DFT results

D023 zirconium trialuminide, +4.5% biaxial strain in the (001) plane by EAM (force field) (remark: doubtful: it relaxed to a cell whose proportions differ from the given one's by over 8%) → volume per atom 18.6 Å3/atom; vs lab value: unstrained ZrAl3 (I4/mmm): volume = 17.28 Å³/atom (diffraction)
TiW (Cmmm), +2% biaxial strain in the (001) plane by PET-OMat-S (machine-learned potential) → ΔE vs. the undeformed cell 8.487 meV per atom, average in-plane stress (tensile positive) 4.280 GPa
InGaP2 (P-4m2) by GW (G₀W₀@PBE) → calculated min. direct gap 1.377 eV; vs lab value: Ga0.5In0.5P (alloy, F-43m): band gap = 1.98 eV
ZrNbCrN3 (Imm2), on the lattice of TaNbCrN3 by optB88-vdW → magnetic moment 0.33 μB per atom